According to r²SCAN, the Pb_In defect (next to 4 As) in In3PAs2 [I-4m2, no. 119] (-1.5% equibiaxial strain parallel to (001), Pb doping level 16.7%) (remark: doubtful) has a net magnetic moment of the simulation cell (spin only) of 0.376 μ_B and a maximum site-projected spin moment of 0.037 μ_B.
According to PBEsol, Ga2NAs [R3m, no. 160] has a DOS near EF (about ±0.4 eV) of 0.138 states/eV per atom.
According to PET-MAD-S 1.6 (machine-learned potential), the neutral Ge_Si defect (4-fold site) in ordered Ge1.5Si1.5N4 [R-3m, no. 166] (28-atom supercell, elemental reference states) has a formation energy E_f of 2.2 eV.
At the PET-MAD-S 1.6 (machine-learned potential) level, SnPb3F8 [Pm-3m, no. 221] shows a shear modulus (VRH average) of 23.64 GPa, a polycrystalline Young's modulus (Hill) of 64.17 GPa, a highest Γ-point phonon frequency of the simulation cell of 320.0 cm-1, a VRH Poisson's ratio of 0.357, a speed of sound (longitudinal, polycrystalline) of 3.840 km s⁻¹ and a vt (polycrystal) of 1.809 km s⁻¹.
According to LDA, the (11-20) surface of wurtzite InN [P63mc] (3.5 Å film) has a surface energy per unit area of 1.4 J/m².
According to LDA, a thin (100)-oriented layer of TiIrO4 (film thickness ca. 10 Å, Miller indices {110} in the underlying tetragonal lattice, S substitution at the outermost O positions) has a work function φ of 6.4 eV.
At the PBE+D3 level, ordered Sb2Se1.5Te1.5 [Pm, no. 6] (remark: doubtful: it includes the strain energy of another functional's geometry) shows a heat of formation of -0.2 eV per atom.
According to PBEsol, AlTaO4 [Cmmm, no. 65] has a length of lattice vector a of 6.390 Å, a lattice parameter b of 6.517 Å, a c-axis length of 2.984 Å, a mass per unit volume of 7.269 g/cm3, a ⟨dNN⟩ of 1.942 Å and a mean Al–neighbor distance (6 nearest neighbors) of 1.935 Å. Experiment gives AlTaO4 (alumotantite, Pbcn) a density of 7.47 g/cm³.
At the PBEsol level, Li2NbBiO6 [R-3] shows a bulk elastic modulus of 128 GPa.
At the PBE level, the (11-20) face of Nb2C [P-3m1, no. 164] (film thickness 6.2 Å) shows a work function φ of 3.4 eV.
According to EAM (force field), the (111) surface of Fe [Fm-3m] (5.9 Å film) has a surface energy per unit area of 2.2 J/m². In experiments on Fe (Im-3m), the mean surface energy is 1.95 J/m² (in ultra high vacuum or helium).
According to PET-OMAD-S (machine-learned potential), the (010) face of Ga4PAs2Sb [Cm, no. 8] (film thickness 8.2 Å) has a surface energy per unit area of 0.6 J/m².
According to PET-OMat-S (machine-learned potential), a neutral Sb-on-Al antisite (site 1 of 3) in In2Al3SbAs4 [P1] (30-atom cell, from the pure elements) has a formation energy E_f of 1.9 eV.
According to MACE-MPA-0+D3(BJ) (machine-learned potential), the (11-20) surface of KBrF6 [R-3] (11.3 Å film) has a surface energy per unit area of 0.2 J/m².
At the PBEsol level, ordered In0.5Al0.5Sb [P-4m2, no. 115] shows a theoretical bandgap of 0.5 eV.
According to PBEsol, the (10-10) face of ordered Sc0.5Al0.5N [R-3m, no. 166] (film thickness 5.3 Å) has a surface energy per unit area of 2.7 J/m².
According to RPBE, a free-standing 2D crystal of YLuCl6 has an E_vac − E_VBM of 8.0 eV.
At the PBE level, FeCo4 [Immm, no. 71] shows a heat of formation of 0.0 eV per atom.
According to WC, the (0001) surface of Cu3Sn [P63/mmc] (6.5 Å film) has a work function φ of 4.6 eV.
According to HSE06+D3(BJ)-ATM, ordered GaTe0.5Se0.5 [P3m1, no. 156] has a theoretical largest spacing between adjacent energy levels near the Fermi level of 0.863 eV and a theoretical electronic gap between occupied and empty levels of 0.863 eV. In the lab, GaTe0.5Se0.5 (alloy, monoclinic, C2/m) shows a band gap of 1.8 eV (nanostructure, photoluminescence).
According to PBEsol, the neutral v_Sb defect (site 2 of 2) in In2Ga4P3Sb3 [Pmm2, no. 25] (24-atom supercell, elemental reference states) has a formation energy E_f of 1.7 eV.
According to PET-OMat-S (machine-learned potential), CoPtSi4 [P4/mmm, no. 123] has a V/N of 14 Å³/atom.
According to HSE06@PBE, a sheet of Sb4SeTe5 has an electron affinity (EA) of 4.2 eV.
According to PW91, Sn2PbCdSeTe3 [Pmmm] (remark: doubtful: it includes the strain energy of another functional's geometry) has an E_mix (ref. Pb3CdSeTe3 and Sn3CdSeTe3, both Pmmm) of -2.374 meV/atom.